DFT results

LDA gives monoclinic C3IN (No. 11) (remark: doubtful: it includes the strain energy of another functional's geometry) an energy of formation of 0.82 eV per atom.
GGA-PBEsol gives tetragonal V5Cr (No. 123) a volume of 12.6 Å³ per atom.
r²SCAN predicts that Sc4Sb3S (Cmmm) has an energy of formation of -1.34 eV per atom.
r2SCAN+D3(BJ)-ATM gives CaAlAsO (P63mc) a static permittivity of 11.3.
PBEsol+DMFT predicts that trigonal VSnS3Se (No. 156) (lattice fixed to that of VPtS3Se) has a largest lasting moment of a d shell in the paramagnet of 0.886 μB, a largest instantaneous moment of a d shell of 1.959 μB and a mass enhancement of the quasiparticles of 1.815.
HSE06 gives rhombohedral Cs2Na2HgAs2 (No. 166) a theoretical smallest direct gap of 1.290 eV.
TPSS predicts that orthorhombic Al2NP (No. 31) (ε_biax = +1.5% in the (001) plane) has a volume of 15.1 Å³ per atom.
r2SCANh predicts that rhombohedral Ba4N2HI (No. 166) (+0.75% [0001] uniaxial strain) has a theoretical band gap of 1.98 eV.
r²SCAN predicts that monoclinic Cs3Rb3H3Br2Cl (No. 8) has a static permittivity of 6.6.
PET-OMat-S (machine-learned potential) gives orthorhombic TiCuZnAl (No. 47) a volume of 14.6 Å³ per atom.
r2SCAN+rVV10 gives monoclinic Ag2InGaSe2Te2 (No. 5) a volume of 28.8 Å³ per atom.
HISS predicts that SrCdSn2O6 (R3) has a theoretical band gap of 4.20 eV.
rev-vdW-DF2 gives Ru2IrAg (Pmmm) a density of states within about 0.2 eV of the Fermi level of 1.173 states/eV per atom and a mean Fermi velocity of 3.431 10⁵ m/s.
r²SCAN gives NaGeSb (P3m1) (remark: doubtful: the gap is so narrow that the bands may be inverted) a hole mass (harmonic mean over directions) of 0.307 m_e.
HSE06 gives rhombohedral Mn3HgS2Se2 (No. 160) (remark: not the ground state) a theoretical band gap of 0.81 eV.
GGA-PBEsol predicts that monoclinic CsNaTeBr4Cl2 (No. 5) (remark: without LO-TO splitting) has a top optical phonon of 248 cm⁻¹.
GGA-PBEsol predicts that NbWTi2Si4 (Pmm2) has a volume of 14.9 Å³ per atom.
r²SCAN gives rhombohedral Mg2HgZn2Se5 (No. 160) an energy of formation of -0.95 eV per atom.
r²SCAN gives tetragonal SrYSi (No. 129) a resistivity times mean free path, ρλ (along c) of 21.91 10⁻¹⁶ Ω m².
GGA-PBEsol gives hexagonal lithium iodate (ε_biax = -0.8% in the (0001) plane) a lowest optical phonon at the zone centre (negative if imaginary) of 117.3 cm⁻¹, a mean lattice thermal conductivity at 300 K of 2.687 W/(m K), a lattice thermal conductivity across the c axis at 300 K of 2.566 W/(m K), a lattice thermal conductivity along the c axis at 300 K of 2.928 W/(m K) and a mean lattice thermal conductivity at 300 K with a single isotope of each element of 2.692 W/(m K). When unstrained LiIO3 (P63) is measured, the thermal conductivity is 0.65 W/(m K) (along c, 298 K) and the thermal conductivity is 1.27 W/(m K) (in the basal plane, 298 K). When unstrained LiIO3 (α, P63) is measured, the thermal conductivity is 0.65 W/(m K) (single crystal, along c).
r2SCAN+SOC gives cubic CrIr3 (No. 221) a density of states within about 0.2 eV of the Fermi level of 0.688 states/eV per atom, a largest spin moment on one atom of 2.464 μB and a largest orbital moment on one atom, in size of 0.093 μB.
GGA-PBEsol predicts that orthorhombic PtB (platinum monoboride) (No. 62) has a volume of 11.4 Å³ per atom. Experiment gives PtB (P63/mmc) a volume of 9.91 Å³/atom (diffraction).
LAK gives tetragonal GaAl4P2As3 (No. 119) a volume of 22.4 Å³ per atom.
r²SCAN predicts that tetragonal BeCu2SiSe4 (No. 121) has an energy of formation of -0.48 eV per atom.